Computed values

With r2SCAN+U, we obtain for NaBaVO4 in P-3m1 a volume of 15.8 Å³/atom.

With PBEsol+DMFT at 600 K, we obtain for KCr4O8 in I4/m a magnetic ions' share of the states at the poorer edge of the gap by DMFT, taken as 0 if there is no gap or a wide band sets it of 0.0 % and a mean lasting moment of the Cr atoms by DMFT of 2.2 μB.

With r2SCAN, we obtain for LiBaMn2As3 in Pmm2 a volume of 23.1 Å³/atom.

Calculations on KAuC2 in P4/mmm with HSE06 yield a calculated band gap of 2.77 eV.

With r2SCAN+U, we obtain for NiTeO3·H2O in Ama2 a volume of 11.9 Å³/atom.

Calculations on 2H delafossite AgAlO2 with r2SCAN+rVV10 yield a volume of 10.9 Å³/atom. In the lab, it shows a volume of 11.09 Å³/atom (diffraction).

With r2SCAN, we obtain for Y6Ni2Sn in Immm a volume of 25.8 Å³/atom.

With r2SCAN, we obtain for Li2Ag4O3 in C2/m a volume of 13.3 Å³/atom.

With r2SCAN, we obtain for hexagonal close-packed Ni a shear modulus of 91 GPa and a Young's modulus of 240 GPa. Measurements on Ni (Fm-3m) find a shear modulus of 80 GPa and a Young's modulus of 200 GPa (annealed).

Calculations on L21 ScNi2Sn with r2SCAN yield a net magnetic moment of 0.00 μB/atom.

Calculations on NaBiMo2O8 in I-4 with r2SCAN+rVV10 yield a net magnetic moment of 0.00 μB/atom.

With r2SCAN+rVV10, we obtain for BaGe7P12 in R-3 a shear modulus of 39 GPa and a Young's modulus of 94 GPa.

Calculations on oldhamite (CaS) with HSE06 yield a calculated band gap of 3.41 eV. In the lab, it shows a band gap of 4.41 eV.

With r2SCAN, we obtain for Hf2Mn3Al in P63/mmc a volume of 16.2 Å³/atom.

Calculations on LiBa3Zn5 in Fdd2 with r2SCAN yield a formation energy of -0.15 eV/atom.

With PBE, we obtain for KFe2F7 in I4/mmm a largest atomic moment of 3.60 μB, a magnetisation of 0.00 T and a lead of parallel spins over the best other order of -168 meV per magnetic atom.